rhombohedral ordered Sc0.5Al0.5N (space group R-3m) by TPSS => cell volume per atom 10 A^3/atom
rhombohedral TiNb2Ir4Al (space group R-3m) by PET-OMat-S (machine-learned potential) => cell volume per atom 16 A^3/atom
triclinic AgBiS (space group P1) by DFT (PBEsol) => longest center-to-vertex distance in the Ag coordination polyhedron 2.575 Å
Sc3CuO (space group Cmcm) by r2SCAN meta-GGA => longest center-to-vertex distance in the Cu coordination polyhedron 3.003 Å
monoclinic TaNb2Mo3 (space group P2/m), (001) in-plane biaxial strain of -1.5% by r2SCAN meta-GGA => density of states within about 0.2 eV of the Fermi energy 0.634 states/eV per atom, energy difference ΔE with respect to the unstrained lattice 5.442 meV/atom, average in-plane normal stress (+ tensile, − compressive) -3.221 GPa
cubic Hf4GaS8 (space group F-43m) by HSE06 hybrid DFT => cell volume per atom 22 A^3/atom
rhombohedral Y6MoO12 (space group R-3) by DFT (PBEsol) (remark: doubtful) => directional harmonic mean hole mass ⟨1/mh*⟩⁻¹ 2.089 m_0
orthorhombic RuCoPtPd (space group Pmmm) by r²SCAN-L (remark: doubtful: it includes the strain energy of another functional's geometry) => enthalpy of formation 0.2 eV atom⁻¹
Ca2RuCoSn4 (space group Amm2), +1.5% biaxial strain in the (001) plane, other dimensions held by HISS+SOC (remark: doubtful: the cells may be in different spin or electronic states, so their differences needn't come from the stated change) => density of states within about 0.2 eV of the Fermi energy 0.439 states/eV per atom
monoclinic CrAg5 (space group C2/m) by DFT (PBEsol) => enthalpy of formation 0.2 eV atom⁻¹
orthorhombic Ag2InBi3 (space group Amm2) by HSE06 hybrid DFT => density of states within about 0.2 eV of the Fermi energy 0.329 states/eV per atom
monoclinic Ba2UP2O10 (space group C2/m), (100) in-plane biaxial strain of +1.5% by HSE06 hybrid DFT => calculated energy band gap 4.4 eV
InGa5P2Sb4 (space group P3m1), at 1 GPa by DFT (PBEsol) => cell volume per atom 26 A^3/atom
orthorhombic MgScPt4Ge2 (space group Amm2) by DFT-LDA => calculated energy band gap 0.0 eV
orthorhombic Ag2CdSiSe2Te2 (space group Fmm2) by HSE06 hybrid DFT => calculated energy band gap 0.9 eV
hexagonal Sc3AuGa3Ge2 (space group P-62m) by MACE-MPA-0 (machine-learned potential) => lowest Γ-point phonon frequency excluding acoustic modes (imaginary reported as negative) 61.74 cm^-1
monoclinic LiLu2NbO6 (space group P2_1/c), (010) in-plane biaxial strain of +1.6% by DFT (PBEsol) => energy difference ΔE with respect to the unstrained lattice 2.889 meV/atom, average in-plane normal stress (+ tensile, − compressive) 2.485 GPa
ilmenite-type zinc metagermanate, shear strain of +1.5% between the [0001] and [1-100] directions by SevenNet-0+D3(BJ) (machine-learned potential) => energy difference ΔE with respect to the unstrained lattice 0.140 meV/atom, shear stress 0.295 GPa
monoclinic TiSn2PtSe8 (space group P2/m) by PBE0 => calculated min. direct gap 1.322 eV
triclinic C11H12FIN4O3 (space group P1), external pressure of 2 GPa by rVV10 => cell volume per atom 9 A^3/atom; vs expt.: C11H12FIN4O3 (P1) at ambient pressure: volume 10.30 Å³/atom (293 K, diffraction)
monoclinic Sr5N2Se2 (space group C2/m) by DFT (PBEsol) => calculated energy band gap 0.7 eV
SnZrS2Se2, isolated sheet, constrained to the SnGeS2Se2 lattice by PET-OMat-S (machine-learned potential) => lowest Γ-point phonon frequency excluding acoustic modes (imaginary reported as negative) -42.61 cm^-1
orthorhombic ZnSnAsP (space group I2_12_12_1), +2.4% uniaxial strain parallel to [100] by OFR2 => calculated energy band gap 0.4 eV
CaMgCoGa2 (space group P4/mmm) by PBEsol+SOC => density of states within about 0.2 eV of the Fermi energy 0.749 states/eV per atom, maximum local spin moment 0.137 Bohr magnetons, largest magnitude of the atomic orbital moment μL 0.009 Bohr magnetons
TiPdGe (space group F-43m) by OFR2 => conduction-band effective mass 1.22 m_0
orthorhombic Ag2Cu4Pt (space group Imm2), +1.2% uniaxial strain parallel to [100] by r2SCAN meta-GGA => density of states within about 0.2 eV of the Fermi energy 0.303 states/eV per atom, energy difference ΔE with respect to the unstrained lattice 0.562 meV/atom, tension-positive uniaxial stress 1.194 GPa
rhombohedral Rb2KIn3Sb2 (space group R-3m) by MACE-MPA-0 (machine-learned potential) => cell volume per atom 38 A^3/atom
monoclinic UCd2O5 (space group C2/c), (001) in-plane biaxial strain of +3% by HSE06 hybrid DFT => calculated energy band gap 3.8 eV
orthorhombic ordered In0.875Al0.125Sb (space group Amm2) by PET-OMat-S (machine-learned potential) => lowest Γ-point phonon frequency excluding acoustic modes (imaginary reported as negative) 24.93 cm^-1
rhombohedral elemental fluorine (space group R-3m) by rVV10 (remark: doubtful: two programs disagree under rVV10) => directional harmonic mean hole mass ⟨1/mh*⟩⁻¹ 3.695 m_0
trigonal CoPtRu2Si5 (space group P3m1) by r2SCAN meta-GGA => calculated energy band gap 0.0 eV
AlB3P4 (space group R3m) by OFR2 (remark: doubtful: the gap is so narrow that the bands may be crossed or inverted) => calculated min. direct gap 1.520 eV